RPA@r²SCAN predicts that Nb<sub>2</sub>MoIr in P4/mmm, tetragonal has a formation energy of -0.30 eV atom⁻¹.
DFT (PBEsol) gives PbNb<sub>2</sub>S<sub>6</sub> in P-31m, trigonal a formation energy of -0.76 eV atom⁻¹.
vdW-DF3-opt2 predicts that Cu<sub>2</sub>BiInSe<sub>4</sub> in I-42m, tetragonal has a formation energy of -0.25 eV atom⁻¹.
RPA@r²SCAN gives Ti<sub>2</sub>Al<sub>2</sub>C<sub>3</sub> in C2/m, monoclinic a formation energy of -0.39 eV atom⁻¹.
PET-OMat-S (machine-learned potential) predicts that RbNaPb<sub>2</sub>P<sub>2</sub> in P3m1, trigonal has a formation energy of -0.24 eV atom⁻¹.
PET-OMat-S+D3(BJ) (machine-learned potential) gives Ga8Te5Se3 in Pm (Pm order with 47% unlike pairs) a formation energy of -0.39 eV atom⁻¹.
r2SCAN meta-GGA gives Mn<sub>3</sub>Fe<sub>3</sub>PdNi in Cmcm, orthorhombic (remark: doubtful: it includes the strain energy of another functional's geometry) a formation energy of 0.01 eV atom⁻¹.
r²SCAN+D3(BJ) gives C11H17NS3 in P1 a formation energy of -0.12 eV atom⁻¹.
MS0 predicts that BaPtTeS<sub>6</sub> in P-31c, trigonal has a formation energy of -0.52 eV atom⁻¹.
PBEsol+D3(BJ) predicts that Sb<sub>4</sub>Se<sub>3</sub> in R-3m, rhombohedral (remark: doubtful: it includes the strain energy of another functional's geometry) has a formation energy of -0.15 eV atom⁻¹.
r2SCAN meta-GGA predicts that MoCo3 in I4/mmm has a formation energy of 0.14 eV atom⁻¹. Measurements on MoCo3 (P63/mmc) find a formation enthalpy of -21.2 kJ/mol, or -0.05493 eV/atom (298 K, solid-electrolyte emf data).
r2SCAN meta-GGA predicts that Ca<sub>2</sub>ScIn<sub>3</sub>O<sub>8</sub> in Cm, monoclinic has a formation energy of -2.60 eV atom⁻¹.